r²SCAN-L run on Ni3PdIn4 (space group Im-3m) finished: heat of formation = -0.2 eV/atom
HSE06 hybrid DFT run on caesium tribromide (space group P-1) finished: heat of formation = -1.1 eV/atom [measured: CsBr3 (Pnma): formation enthalpy -432.6 kJ/mol, or -1.121 eV/atom (298.15 K, National Bureau of Standards evaluation of measurements)]
vdW-DF run on ScZr2Si (space group I-4m2) (remark: doubtful: it includes the strain energy of another functional's geometry) finished: heat of formation = -0.3 eV/atom
r²SCAN-L run on ordered TaVGe0.5Si0.5 (space group P4mm) finished: heat of formation = -0.4 eV/atom
RPA@r²SCAN run on Zr3SiO8 (space group I-42m) finished: heat of formation = -3.5 eV/atom
PET-OMat-S (machine-learned potential) run on La2Rh4ZnIn5 (space group Cmmm) finished: heat of formation = -0.5 eV/atom
MACE-MPA-0+D3(BJ) (machine-learned potential) run on Rb2K2Sr3CaP4 (space group Fmm2) finished: heat of formation = -0.7 eV/atom
HSE06 hybrid DFT run on Mo2CP (space group P63/mmc) finished: heat of formation = -0.2 eV/atom
r2SCAN meta-GGA run on CaYPdAg (space group F-43m) finished: heat of formation = -0.5 eV/atom
DFT (PBEsol) run on Hf2InGa (space group Amm2) finished: heat of formation = -0.3 eV/atom
DFT (PBEsol) run on TiIrNiZn (space group I-4m2) finished: heat of formation = -0.6 eV/atom
DFT (PBEsol) run on Y3Au3Ag3AlGa2 (space group Imm2) finished: heat of formation = -0.5 eV/atom
DFT (PBEsol) run on ordered In0.5Ga0.5Sb0.5As0.5 (space group Pmc21) finished: heat of formation = -0.1 eV/atom
PET-OMat-S+D3(BJ) (machine-learned potential) run on Na5CuSb2 (space group R-3m) finished: heat of formation = -0.3 eV/atom
PET-OMAD-S+D3(BJ) (machine-learned potential) run on AgCuCdGeS4 (space group I-4) finished: heat of formation = -0.4 eV/atom
HSE06 hybrid DFT run on In2GaAlSb4 (space group Amm2) finished: heat of formation = -0.2 eV/atom
HSE06 hybrid DFT run on In2HfO5 (space group Cmcm) (remark: doubtful: it includes the strain energy of another functional's geometry) finished: heat of formation = -2.3 eV/atom
mBEEF run on Ni9GaGe2 (space group P-3m1) (remark: doubtful: it includes the strain energy of another functional's geometry) finished: heat of formation = -0.3 eV/atom
r2SCAN meta-GGA run on BaAu2PbTe4 (space group I222) finished: heat of formation = -0.6 eV/atom
r2SCAN meta-GGA run on VRh2Ni (space group P4/mmm) finished: heat of formation = -0.3 eV/atom
r²SCAN-L run on Nb2B3 (space group Imm2) finished: heat of formation = -0.6 eV/atom
PBEsol+D3 run on Rb4Br2IClF4 (space group Amm2) (remark: doubtful: it includes the strain energy of another functional's geometry) finished: heat of formation = -2.0 eV/atom
optB86b-vdW run on In3PS3 (space group Cm) (remark: doubtful: it includes the strain energy of another functional's geometry) finished: heat of formation = -0.5 eV/atom
r²SCAN+D3(BJ) run on NaCu2PSe2S2 (space group Fmm2) finished: heat of formation = -0.5 eV/atom